Computed values

## AlIn2P2As (P3m1), +0.8% (0001) biaxial strain
HSE06 results
calculated energy gap: 1.4 eV

## HfO (P-62m), -1% strain applied along the [11-20] axis
r2SCAN results
calculated energy gap: 0.0 eV

## In6S7 (P21/m), -0.75% biaxial strain in the (001) plane
HSE06 results
calculated energy gap: 0.8 eV
measured: unstrained In6S7 (P21/m): band gap 0.64 eV (single crystal, electrical conductivity and Hall coefficient against temperature)

## Ge2Sn3S2Se8 (P3m1), in the Zr2Sn3S2Se8 lattice
HSE06+D3 results
calculated energy gap: 0.8 eV

## AgNa5As2S8 (Pm)
r2SCAN results
calculated energy gap: 2.1 eV

## N (C2/m)
r2SCAN+D3(BJ) results
calculated energy gap: 7.6 eV
measured: N2 (Pa-3): optical gap 8.5 eV (film, 6 K, VUV absorption)

## LiNbCoAl (F-43m), -2.4% uniaxial strain along [110]
WC results
calculated energy gap: 0.4 eV

## InPd5Sc4 (P4/mmm)
HSE06 results
calculated energy gap: 0.0 eV

## CrNa3H6 (C2/m)
TM results
calculated energy gap: 2.2 eV

## SnGe2Si3N8 (Cc)
HSE06 results
calculated energy gap: 4.3 eV

## KHBr2 (I4/mcm)
optB88-vdW results
calculated energy gap: 4.9 eV

## YNi3B2 (P6/mmm)
HSE06 results
calculated energy gap: 0.0 eV

## MAX-phase GaV2C, (10-10)-plane biaxial strain: +2.4%, cell clamped out of plane
HSE06 results
calculated energy gap: 0.0 eV

## SnRaCl6 (R-3)
revTPSS results
calculated energy gap: 2.8 eV

## C3H6WN2O6 (P2_1/m)
GW (G0W0@r2SCAN) results
calculated energy gap: 6.4 eV

## W2NbS2Se4 (P3m1)
BEEF-vdW results
calculated energy gap: 0.0 eV

## SnPb3Se2Te2 (P4/mmm), +1.5% strain applied along the [110] axis
MS1 results
calculated energy gap: 0.0 eV

## Ni4Co3 (I4/mmm), +0.8% strain applied along the [001] axis
PBEsol+DMFT results
calculated energy gap: 0.0 eV

## Al3BN2Sb2 (Pm)
sX-LDA results
calculated energy gap: 0.0 eV

## CoMn2Si (F-43m)
rev-vdW-DF2+SOC results
remark: doubtful
calculated energy gap: 0.0 eV

## CuNaH2S2 (Pm)
PBE0 results
calculated energy gap: 3.7 eV

## Al3O (P6_322), in the Sc3O lattice
WC results
calculated energy gap: 0.0 eV

## Sn3In2Pd3 (R-3m)
MS-PBEl results
calculated energy gap: 0.0 eV

## Au4BaSb2 (R-3m), in the SrAu4Sb2 lattice
BEEF-vdW results
calculated energy gap: 0.0 eV